At the DFT-r2SCAN level, LuGa11Si36C36N12 (#8) shows a total magnetic moment per atom of 0.00 μB per atom.

According to DFT-r2SCAN, Ni2Cu (#139) has a G of 87 GPa and a Young's modulus (Y) of 227 GPa.

According to DFT-r2SCAN, dirhodium trioxide (#60) has a D_calc of 8.31 g/cm^3, a ΔE vs. competing phases of -33 meV per atom and a cohesive energy E_c of 4.77 eV/atom. In the lab, it shows a density of 8.35 g/cm³ (high-pressure orthorhombic, X-ray density).

At the r²SCAN with the RPA's correction level, a neutral vacant oxygen site in magnesium ditantalate (#136) shows an O vacancy formation energy with RPA correction of 6.86 eV.

At the DFT-HSE06 level, Ca3CoMnO6 (#167) shows a calculated minimum direct band gap of 3.73 eV. As measured, Ca3CoMnO6 (R-3c) has a band gap of 1.73 eV (film, UV-visible absorption).

According to OFR2, Ti2Mo (#139) has a volume per atom of 16.2 Å3/atom.

At the DFT-r2SCAN level, Ce3Mn4Si4 (Immm) (remark: the magnetic order is undecided) shows a total magnetic moment per atom of 0.08 μB per atom.

At the DFT-HSE06 level, Cu2SiTe3 (#9) shows a calculated energy band gap of 0.87 eV.

At the DFT (LDA) level, TiRhAs (Pnma) shows a volume per atom of 14.3 Å3/atom. As measured, TiRhAs (Pnma) has a volume of 14.88 Å³/atom (diffraction).

At the DFT-r2SCAN level, Lu2Ni2Hg (#65) shows a D_calc of 11.87 g/cm^3, a ΔE vs. competing phases of -13 meV per atom, a cohesive energy E_c of 4.19 eV/atom and a DOS at E_F of 0.60 per eV per atom.

At the r²SCAN+rVV10 level, Zr4ZnGa10Al (#99) shows a total magnetic moment per atom of 0.00 μB per atom.

According to DFT-HSE06, strontium gallium tantalate (#87) has a calculated minimum direct band gap of 5.69 eV and a calculated band gap with SOC of 5.59 eV.

According to DFT-HSE06, Hg2GeS4 (I-42m) has a formation energy from the elements of -0.32 eV/atom.

At the r²SCAN+U level, NiGe2Te2O12 (P-1) shows a formation energy from the elements of -1.14 eV/atom.

According to DFT-r2SCAN, V2Rh5Ge (#65) has a G of 111 GPa and a Young's modulus (Y) of 288 GPa.

According to the study of adsorption in HSE06 (starting from r²SCAN's structures), a (100) slab of Hf4Co2In5 (#55) has a DFT-HSE06 adsorption energy of atomic oxygen of -2.47 eV.

At the DFT-r2SCAN level, a neutral vacant sulfur site in K2Cu2ZrS4 (#12) shows a net magnetic moment of the vacancy supercell relative to the pristine supercell of 0.00 Bohr magnetons.

According to DFT-PBEsol, Zr4O (#148) has a D_calc of 6.84 g/cm^3, a ΔE vs. competing phases of 0 meV per atom and a DOS at E_F of 0.43 per eV per atom.

At the DFT-r2SCAN level, a (211) slab of L12 La3In (#221) shows a workfunction of 2.94 eV.

At the r²SCAN+U level, Ni3Mo2O8(SeO3) (#2) shows a G of 57 GPa and a Young's modulus (Y) of 147 GPa.

According to DFT-r2SCAN, fluorite-type lutetium dihydride (#225) has a G of 67 GPa and a Young's modulus (Y) of 164 GPa.

At the r²SCAN+DMFT at 600 K with a fixed double counting level, FePt3Be2 (P4/mmm) (double counting: fixed, kelvin: 600) shows a magnetic-ion character at the poorer band edge in DMFT, set to 0 if gapless or if a wide band determines the gap of 0.00 %.

At the DFT-r2SCAN level, the (001) surface of Ti3B4 (Immm) shows a surface energy of 2.32 J/m^2.

At the r²SCAN+rVV10 level, chalcopyrite CuAlSe2 (I-42d) shows a volume per atom of 21.4 Å3/atom. Measurements on CuAlSe2 (I-42d) find a volume of 21.54 Å³/atom (diffraction).